First-principles data

At the HSE06 level, cadmium(II) chloride (CdCl$_{2}$) [P6$_{3}$mc, hexagonal] (on the lattice of CdBr2) shows a calculated band gap of 4.84 eV. In the lab, unstrained CdCl2 (R-3m) shows a band gap of 6.4 eV (single crystal, near-normal-incidence reflectance).

According to HSEsol, Ga$_{2}$AlN$_{3}$ (gallium aluminum nitride) [P3m1, trigonal] (+1% biaxial strain in the (0001) plane) has a calculated band gap of 3.53 eV. Experimentally, Ga2AlN3 (alloy, P63mc) has a band gap of 4.09 eV (film, photoluminescence peak).

According to HSE06, ordered Hf$_{0.25}$Zr$_{0.5}$Ti$_{0.25}$O$_{2}$ [I-4, tetragonal] (+3% biaxial strain in the (001) plane) has a calculated band gap of 4.82 eV.

At the revTPSS level, Cu$_{2}$NiPbS$_{4}$ (copper nickel lead sulfide) [I-4, tetragonal] (-1.6% uniaxial strain along [001]) shows a calculated band gap of 0.00 eV.

At the PBEsol0 level, ordered Ge$_{0.3}$Si$_{0.7}$ [Imm2, orthorhombic] (at 6 GPa) shows a calculated band gap of 1.48 eV. Experiment gives Ge0.3Si0.7 (alloy, amorphous) an optical gap of 1.5 eV (film, hydrogenated (a-Si1-xGex:H)).

According to HSE06, a sheet of VS2 (+3% biaxial strain in its plane) has a calculated band gap of 0.50 eV.

According to LDA, ordered CuSe$_{0.5}$Te$_{0.5}$ [P-6m2, hexagonal] (-1.6% uniaxial strain along [0001]) has a calculated band gap of 0.00 eV.

According to r2SCAN, 33R-silicon carbide (+1.5% uniaxial strain along [11-20]) has a calculated band gap of 2.21 eV. Measurements on unstrained SiC (33R, R3m) find a band gap of 3.0 eV (4.2 K).

At the HSE06@PBE level, In$_{5}$AlP$_{3}$As$_{3}$ [P3m1, trigonal] (+3.6% shear strain between [11-20] and [1-100]) shows a calculated band gap of 0.90 eV.

At the GW (G0W0@PBE) level, boron nitride (BN) [P-6m2, hexagonal] shows a calculated band gap of 5.95 eV. In experiments on it, the optical gap is 6.04 eV (deep-UV cryogenic micro-photoluminescence of the exciton).

At the revTPSS level, CaSnPbCl$_{6}$ (calcium tin lead chloride) [P312, trigonal] (-2.4% biaxial strain in the (0001) plane) shows a calculated band gap of 3.12 eV.

According to HSE06@PBE, a sheet of Sb3GaSe4Te2 (+0.5% biaxial strain in its plane) (remark: doubtful: the k-points may have missed a band edge, or a crossing of bands) has a calculated band gap of 0.86 eV.